1. IrAs3 [Im-3]: r²SCANh lattice parameter a 8.483 angstrom; vs lab value: a = 8.467 Å (skutterudite, 298 K)
2. Ce3Pd3Bi4 [I-43d]: rev-vdW-DF2 lattice parameter a 9.991 angstrom; vs lab value: a = 10.052 Å (X-ray diffraction)
3. HfAu [P4/nmm]: optB88-vdW lattice parameter a 3.503 angstrom, c 6.347 angstrom; vs lab value: a = 3.46 Å (TiCu type (B11))
4. tetragonal dimanganese antimonide [P4/nmm]: revPBE lattice parameter a 3.974 angstrom, c 6.539 angstrom; vs lab value: a = 4.077, c = 6.545 Å (295 K, powder X-ray diffraction)
5. gahnite (zinc aluminate): DFT-PBEsol lattice parameter a 8.091 angstrom; vs lab value: a = 8.088 Å (spinel, 298 K)
6. LiSn2As2 [R-3m]: r²SCAN+D3 lattice parameter a 3.978 angstrom, c 25.234 angstrom
7. RbPb2Cl5 [P2_1/c]: DFT-r2SCAN lattice parameter a 9.017 angstrom, lattice parameter b 8.063 angstrom, c 12.621 angstrom
8. rutile germanium oxide: PBE+D3 lattice parameter a 4.453 angstrom, c 2.899 angstrom; vs lab value: a = 4.396, c = 2.863 Å (tetragonal)
9. defect chalcopyrite mercury gallium selenide: rVV10 lattice parameter a 5.850 angstrom, c 11.039 angstrom; vs lab value: a = 5.72, c = 10.762 Å (ordered tetragonal)
10. spinel LiTi2O4 [Fd-3m]: DFT-PBE lattice parameter a 8.443 angstrom; vs lab value: a = 8.391 Å (diffraction)
11. zinc disulfide (ZnS2) [Pa-3]: DFT-PBEsol lattice parameter a 5.889 angstrom; vs lab value: a = 5.954 Å (pyrite, synthesized under high pressure)
12. La2MgTiO6 [P21/c]: vdW-DF3-opt2 lattice parameter a 5.551 angstrom, lattice parameter b 5.590 angstrom, c 9.608 angstrom, interaxial angle β 125.20 degrees; vs lab value: a = 5.564 Å (powder XRD, on the paper's own axes)
13. carlinite (thallous sulfide): rev-vdW-DF2 lattice parameter a 12.386 angstrom, c 18.264 angstrom; vs lab value: a = 12.12, c = 18.175 Å (X-ray diffraction)
14. manganese diiodide (MnI2) [P-3m1]: revPBE+D3 (remark: D3 may have made this false) lattice parameter a 4.042 angstrom, c 6.607 angstrom; vs lab value: a = 4.146, c = 6.829 Å (CdI2 type, 298 K)
15. LaRu4P12 [Im-3]: rVV10 lattice parameter a 8.195 angstrom; vs lab value: a = 8.06 Å (powder)
16. KAg2SbS4 [I-42m]: DFT-PBE lattice parameter a 6.789 angstrom, c 9.237 angstrom; vs lab value: a = 6.886, c = 8.438 Å (diffraction)
17. Nb4AlC3 MAX phase: DFT-r2SCAN lattice parameter a 3.141 angstrom, c 24.300 angstrom; vs lab value: a = 3.13, c = 24.12 Å
18. orthorhombic zinc germanium nitride [Pna2_1]: DFT-HSE06 lattice parameter a 5.452 angstrom, lattice parameter b 6.437 angstrom, c 5.184 angstrom; vs lab value: a = 5.45 Å (powder, neutron diffraction, on the paper's own axes)
19. FeGa3 [P42/mnm]: vdW-DF-cx lattice parameter a 6.198 angstrom, c 6.485 angstrom; vs lab value: a = 6.26, c = 6.58 Å (diffraction)
20. Pr3Ga3Ge2O10S3 [P-62c]: BEEF-vdW lattice parameter a 10.244 angstrom, c 7.479 angstrom
21. TaCl5 [C2/m]: vdW-DF-cx lattice parameter a 18.698 angstrom, lattice parameter b 17.928 angstrom, c 5.918 angstrom, interaxial angle β 90.46 degrees
22. half-Heusler HfNiSn [F-43m]: DFT-PBEsol lattice parameter a 6.041 angstrom; vs lab value: a = 6.084 Å (diffraction)
23. NdIr2 [Fd-3m]: LAK lattice parameter a 7.731 angstrom; vs lab value: a = 7.605 Å (C15 Cu2Mg type)
24. empressite (AgTe): DFT-r2SCAN lattice parameter a 20.045 angstrom, lattice parameter b 8.989 angstrom; vs lab value: a = 20.1, b = 8.882, c = 4.614 Å (diffraction, on the paper's own axes)
25. GdIn3 [Pm-3m]: optB86b-vdW lattice parameter a 4.627 angstrom; vs lab value: a = 4.606 Å (powder, 297 K, X-ray diffraction)
26. Cs2MgGe3Se8 [P2_12_12_1]: PBE0 lattice parameter a 7.768 angstrom, lattice parameter b 13.754 angstrom, c 17.910 angstrom; vs lab value: a = 7.663, b = 12.724, c = 17.772 Å (293 K, diffraction, on the paper's own axes)
27. Fe2Ge3 [P-4c2]: MS2 lattice parameter a 5.470 angstrom, c 8.911 angstrom; vs lab value: a = 5.585, c = 8.94 Å
28. C15 TaV2 [Fd-3m]: HSE06+D3 lattice parameter a 6.962 angstrom; vs lab value: a = 7.16 Å (MgCu2 type, neutron diffraction)
29. anosovite-type tantalum(V) nitride: revTPSS lattice parameter a 3.905 angstrom, lattice parameter b 10.239 angstrom, c 10.269 angstrom; vs lab value: a = 3.893, b = 10.264, c = 10.264 Å (diffraction, on the paper's own axes)
30. LiBaB9O15 [R-3c]: PBE0 lattice parameter a 11.044 angstrom, c 17.096 angstrom; vs lab value: a = 10.964, c = 17.033 Å (293 K, diffraction)
31. alpha-manganese arsenide [P6_3/mmc]: DFT-PBE lattice parameter a 3.667 angstrom, c 5.502 angstrom; vs lab value: a = 3.71, c = 5.691 Å (NiAs type, 293 K)
32. CdCl2-type CoCl2 [R-3m]: vdW-DF3-opt2 lattice parameter a 3.476 angstrom, c 17.020 angstrom; vs lab value: a = 3.544 Å (CdCl2 type)